First-principles data

NaH3N3C3O3Cl (space group R3m), (0001) biaxial strain, ε = -2.25% | GW (G₀W₀@HSE06) (remark: doubtful: the step to a band edge, which was taken from another method's bands, may not hold here) | theoretical E_gap 8.84 eV
HZO (space group Cmmm), at 6 gigapascals | revM06 | theoretical E_gap 7.50 eV
Ni6FeSb (space group Cmmm) | DFT-HSE06 | theoretical E_gap 0.00 eV
Ti6O (space group P-31m), (11-20) biaxial strain, ε = +2% | vdW-DF-C09 | theoretical E_gap 0.00 eV
3R-tungsten disulfide | HSE06+D3(BJ) | theoretical E_gap 1.57 eV; vs experiment: optical gap = 2.07 eV (3R)
La2NiTe (space group R-3m) | HSE03 | theoretical E_gap 0.00 eV
CaPbSe2 (space group P4/mmm) | DFT-PBEsol | theoretical E_gap 0.53 eV
HfZrTiTe6 (space group P3m1) | HSE12s+SOC | theoretical E_gap 0.00 eV
CdNiC2O6 (space group R-3) | sX-LDA | theoretical E_gap 5.33 eV
PbMnF6 (space group R-3m) | DFT-HSE06 | theoretical E_gap 4.43 eV
NiAs-type AlP (space group P63/mmc), at 2 GPa | OFR2 | theoretical E_gap 0.00 eV; vs experiment: AlP (zincblende, F-43m) at ambient pressure: band gap = 2.43 eV (300 K, indirect)
Cd4STe3 (space group P3m1) | GLLB-SC | theoretical E_gap 0.87 eV
In2Ga2NSb3 (space group P3m1), cell parameters taken from In2Al2NSb3 | DFT-HSE06 | theoretical E_gap 0.00 eV
Ba3Lu4O9 (space group R3), +2.25% shear strain between [1-100] and [0001] | DFT-HSE06 | theoretical E_gap 5.00 eV; vs experiment: unstrained Ba3Lu4O9 (R3): band gap = 5.64 eV (powder, diffuse reflectance)
Rh2MnAl (space group P4/mmm) | MS2 | theoretical E_gap 0.00 eV
Ta6Zn2GaAl3 (space group C2) | HISS | theoretical E_gap 0.00 eV
In2AlAs3 (space group P6_3mc) | evGW0@r2SCAN | theoretical E_gap 1.11 eV
SrZrSeO6 (space group P312), cell parameters taken from SrZrTeO6 | GW (G₀W₀@PBEsol) | theoretical E_gap 3.64 eV
Ca6MgCd3Al2 (space group I4mm) | HSE03 | theoretical E_gap 0.00 eV
Pt2IBr3 (space group P1) | DFT-HSE06 | theoretical E_gap 2.33 eV
ZrNbCB (space group P4/mmm) | SCAN+rVV10 | theoretical E_gap 0.00 eV
dicobalt silicide (space group Fm-3m) | WC | theoretical E_gap 0.00 eV; vs experiment: Co2Si (Pnma): band gap = 0 eV (metallic, no gap)
Ag3Pt5 (space group Amm2), on the lattice of Ag3Au5 | DFT (LDA) | theoretical E_gap 0.00 eV
Ba3CaTe4 (space group P4/mmm) | DD-RSH-CAM | theoretical E_gap 2.66 eV